Computed values

HSEsol run on tetragonal Ti2Rh2BiAs (space group P-4m2) finished: elastic Debye temperature = 327.9 K
DFT-r2SCAN run on rhombohedral Ga7P5Sb2 (space group R3m) finished: volume = 22.6 Å³ per atom
DFT-PBEsol run on hexagonal LaNiCuSi (space group P63mc) finished: elastic constant C33 = 136.3 GPa, elastic constant C44 = 22.30 GPa, Poisson's ratio (Hill average) = 0.339, longitudinal speed of sound in a polycrystal = 4.730 km/s, transverse speed of sound in a polycrystal = 2.337 km/s, elastic Debye temperature = 300.3 K
rev-vdW-DF2 run on CaZr2Ru2 (space group I4/mmm) finished: theoretical band gap = 0.00 eV
r2SCAN+D3(BJ)-ATM run on rhombohedral KNbO3 (space group R3m) finished: volume = 12.9 Å³ per atom [experimental value: KNbO3 (P4mm): volume 12.98 Å³/atom (diffraction)]
GW (G₀W₀@LDA) run on monoclinic Na2YBiO4 (space group P2/m), pressure: 5 GPa finished: theoretical band gap = 3.58 eV
DFT-PBEsol run on tetragonal GaAsO4 (space group I41/amd) finished: mean electronic relative permittivity = 4.490, long-wavelength refractive index (mean over directions) = 2.119
DFT-r2SCAN run on tetragonal La2AsS (space group P4/mmm) finished: bulk modulus = 77 GPa